DFT results

When SnInAg₅Sb in No. 25 (-1.5% biaxial strain parallel to (001)) is calculated with DFT-LDA, the atomic volume is 18.9 Å3/atom.
When NiLiGe₃O₈ in No. 7 is calculated with r²SCAN, the largest local spin magnetic moment μ_spin is 1.990 μ_B.
When NbV₄C₅ in No. 139 is calculated with DFT-LDA, the density of states N(E) averaged over approximately E_F ± 0.2 eV is 0.562 states/eV per atom.
We ran r²SCAN on CdMg₃O₄ in No. 221 and found that its atomic volume is 10.6 Å3/atom.
We ran GGA-PBEsol on SrKCO₃F in No. 187 (remark: doubtful) and found that its direction-averaged hole mass m_h (harmonic mean) is 1.701 m_0.
When CdSnS2 in P4mm is calculated with DFT-LDA, the formation energy is -0.34 eV per atom.
When a 2D sheet of BiSnSbS₄ is calculated with GGA-PBEsol (remark: doubtful), the ionization potential is 5.86 eV.
When pyrochlore Ru₂Cd₂O₇ is calculated with SevenNet-l3i5 (machine-learned potential) (remark: without LO-TO splitting), the highest phonon wavenumber at q = 0 (without LO–TO splitting) is 639 1/cm.
We ran GGA-PBE on LiNaS₂ in No. 194 (+0.75% biaxial strain parallel to (0001)) and found that its unit cell dimension a is 4.212 angstrom, its c lattice constant is 10.48 angstrom, its theoretical density is 1.940 g/cm^3, its mean nearest-neighbour (NN) spacing is 2.458 angstrom, its shortest Li–X distance (X in the first shell) is 2.658 angstrom and its longest Li–X distance (X = first-shell neighbor) is 2.658 angstrom.
We ran r2SCAN+D3(BJ) on stibnite-type Bi₂S₃ (+1.2% biaxial strain parallel to (001)) and found that its strain energy is 1.516 meV atom⁻¹ and its ⟨σ_∥⟩ (tension positive) is 0.833 GPa.
We ran GGA-PBEsol on CrBaSb₂ in No. 139 (under 4.5 GPa) and found that its atomic volume is 26.4 Å3/atom.
We ran LAK on NbGaC₂ in No. 186 (-1.5% biaxial strain parallel to (11-20)) and found that its electron effective mass m* is 0.30 m_0.
When W₃NbSe₈ in No. 187 ((0001)-plane biaxial strain: +3%, cell clamped out of plane) is calculated with rVV10, the lowest q = 0 optical phonon frequency ν_opt (minus sign if imaginary) is 11.97 1/cm.
When CrAgSe₂ in No. 160 (+1% biaxial strain parallel to (0001)) is calculated with CHGNet 0.3.0 (machine-learned potential), the atomic volume is 21.6 Å3/atom. In experiments on unstrained CrAgSe2 (R3m), the volume is 20.66 Å³/atom (4 K, diffraction).
We ran r²SCAN on Rh₃Te₈ in No. 148 (uniaxial strain ε = -2.25% along [1-100]) and found that its density of states N(E) averaged over approximately E_F ± 0.4 eV is 0.295 states/eV per atom.
When PdPbS₂ in No. 74 is calculated with GGA-PBE, the calculated electronic band gap is 0.15 eV.